PBEsol run on CdGeP2 (R3m), (11-20) surface, 8.0 Å film finished: mean nearest-neighbor separation = 2.332 angstrom, separation of the film's two opposite outermost atomic planes = 7.150 angstrom, shortest interatomic distance = 2.216 angstrom
MACE-MPA-0 (machine-learned potential) run on SnGeSi4O12 (C2) finished: G_VRH = 64.46 GPa, VRH Young's modulus = 160.4 GPa, ω_max(Γ) of the simulation cell = 1088 1/cm, excess enthalpy over a mechanical mixture of C2/c SnSi2O6 and C2/c GeSi2O6 = 6.615 meV/atom, νH = 0.245, aggregate compressional wave velocity VP = 7.071 km s⁻¹
r2SCAN run on sodium molybdate (Na2MoO4) (I4_1/amd), substitutional nitrogen impurity at the oxygen site (N_O), 1 out of 16 (remark: doubtful) finished: largest single-site spin moment (m_max) = 0.552 μ_B
PET-OMat-S (machine-learned potential) run on SnSi2Ge3 (Imm2) (remark: without LO-TO splitting) finished: ω_max(Γ) = 384 1/cm
PBEsol run on MgSi(010) surface (P-1), thickness t = 11.5 Å finished: density of states within about 0.2 eV of the Fermi energy = 0.257 states/eV per atom
HSE06 run on B1 lead sulfide(110) surface, thickness t = 4.3 Å finished: calculated min. direct gap = 2.608 eV; vs measured: bulk PbS (rocksalt, Fm-3m): smallest direct gap = 0.41 eV (300 K)
HSE06@PBE run on GaBAs2 (R3m), substitutional aluminum impurity at the gallium site (Al_Ga), 1 out of 7 finished: calculated largest energy gap near the Fermi level = 1.091 eV, calculated energy gap between occupied and unoccupied states = 1.091 eV
PET-OMAD-S (machine-learned potential) run on K2Mg3Ga3 (R3m), neutral antisite magnesium on the gallium sublattice (Mg_Ga) (next to 4 Ga and 4 K), 32-atom cell, μi = μi(pure element) finished: ΔEf = -0.02 eV
revPBE run on PtGe2 (Pnnm), (010) surface, 15.5 Å film finished: density of states within about 0.2 eV of the Fermi energy = 0.432 states/eV per atom
PBEsol run on vanadium dioxide(R), (100) surface plane, thickness t = 6.8 Å finished: density of states within about 0.2 eV of the Fermi energy = 0.428 states/eV per atom, spin polarisation of the electronic states near the Fermi level = 74.57 %, largest single-site spin moment (m_max) = 1.126 μ_B
PBE run on InTiF4(110) surface (P-43m), thickness t = 7.2 Å finished: ionization potential (IP) = 3.10 eV
LDA run on Nb2WMo2 (C2/m) finished: volume = 16.0 Å^3/atom
PBEsol run on TiMoN(110) surface (Imma), thickness t = 7.4 Å finished: surface energy σ = 2.92 J/m²
PBE run on CaC2-type lanthanum dicarbide finished: volume = 17.1 Å^3/atom; vs measured: volume = 16.95 Å³/atom (diffraction)
PBE run on ordered Ga0.25Al0.75N (P3m1), substitutional oxygen impurity at the nitrogen site (O_N) (site 1 of 4), 1 out of 16 finished: calculated largest energy gap near the Fermi level = 3.060 eV, calculated energy gap between occupied and unoccupied states = 0.000 eV; vs measured: Ga0.25Al0.75N (alloy, P63mc): band gap = 5.2 eV (film, doped, 295 K, photoluminescence)
LDA run on PdNb2S6 (C2/m) finished: density of states within about 0.2 eV of the Fermi energy = 0.167 states/eV per atom